crystal & symmetry & system & theory & remark & valence band maximum below the vacuum level [eV] & experiment \\
\hline
ScSiSe$_3$ & - & Tl$_\text{Si}$ center in a sheet, 1 in 8 & PBEsol & - & 5.67 & - \\
Cd$_3$ZnS$_4$(11$\bar{2}$0) slab & No. 160 & 4.0 Å film & r2SCAN & - & 6.27 & - \\
CuZnAs(110) slab & No. 216 & 4.1 Å film & r2SCAN & - & 3.86 & - \\
Ga$_3$Al$_2$P$_4$Sb(11$\bar{2}$0) slab & No. 160 & 5.9 Å film & HSE06 & - & 5.51 & - \\
Cs$_2$GeBr$_6$(110) slab & No. 225 & 15.1 Å film & BLYP+D3(BJ) & - & 5.92 & - \\
MgZn2Se2Te & Cm & (010) surface, 6.2 Å film & HSE06 & - & 6.21 & - \\
InSbSe$_3$ & - & ultrathin sheet & r²SCAN+D4 & doubtful & 5.46 & - \\
SnGeSeTe & No. 6 & ultrathin sheet, 1 layer & HSE06@PBE & doubtful & 4.14 & - \\
MgPbSSe & P-6m2 & (11-20) surface, 8.0 Å film & LDA & - & 5.32 & - \\
InAsF$_6$(11$\bar{2}$0) slab & No. 148 & 3.8 Å film & HSE06 & - & 8.73 & - \\
CdZnTe$_2$(110) slab & No. 26 & 7.7 Å film & HSE06 & - & 5.79 & - \\
calcium metaniobate(010) slab & No. 12 & 7.6 Å film & HSE06 & - & 7.63 & - \\
beryllium diphosphide(001) slab & No. 92 & 4.2 Å film & r2SCAN & - & 5.57 & - \\
SrHN & I4mm & (110) surface, 10.6 Å film & LDA & - & 2.65 & - \\
ScInS$_2$(11$\bar{2}$0) slab & No. 194 & 7.3 Å film & HSE06 & - & 4.83 & - \\
Ba$_4$GeBr$_4$(001) slab & No. 12 & 10.0 Å film & GAM & - & 3.04 & - \\
MgBeZn$_2$Te$_4$(11$\bar{2}$0) slab & No. 156 & 8.5 Å film & PBEsol & - & 5.45 & - \\
zinc telluride(110) slab & - & 8.6 Å film & LDA & - & 5.25 & ionisation energy 5.76 eV ((110) face) \\
barium pyrovanadate(110) slab & No. 12 & 12.3 Å film & PBEsol & - & 5.74 & - \\
RuPS(001) slab & No. 14 & 10.8 Å film & HSE06 & - & 5.65 & - \\
Na$_2$Cu$_2$ZrS$_4$(010) slab & No. 12 & 5.5 Å film & HSE12s & - & 4.49 & - \\
RbSbF3Br & P-1 & (010) surface, 6.8 Å film & SOGGA & - & 5.93 & - \\
BaOsCoO$_6$(11$\bar{2}$0) slab & No. 149 & 5.1 Å film & HSE12 & - & 7.65 & - \\
ramsdellite-type titanium dioxide(100) slab & - & 14.1 Å film & MS2 & - & 8.17 & TiO2 (anatase, I41/amd): ionisation energy 7.3 eV (valence band maximum relative to vacuum) \\
ScTaS$_4$ & No. 10 & ultrathin sheet, 1 layer & vdW-DF & - & 6.24 & - \\
ZrSe$_2$I$_2$ & No. 12 & ultrathin sheet, 4 layers & LDA & - & 5.86 & - \\
BeZn$_2$SeTe$_2$(11$\bar{2}$0) slab & No. 156 & 4.1 Å film & r2SCAN & - & 5.91 & - \\
IrSnSe(100) slab & No. 14 & 11.8 Å film & optB86b-vdW & - & 4.41 & - \\
Al$_5$P$_3$As$_2$(010) slab & No. 8 & 3.9 Å film & WC & - & 5.76 & - \\
Na$_3$VBr$_6$(100) slab & No. 5 & 6.7 Å film & HSE06 & doubtful: this k-mesh is coarse for a metal & 7.25 & - \\
Bi$_2$S$_2$Se & No. 166 & ultrathin sheet, 1 layer & N12-SX & - & 6.77 & - \\
(11-20) Li2KAsBr6 surface & R-3, rhombohedral & film 13.4 angstroms in thickness & PBEsol & - & 6.69 & - \\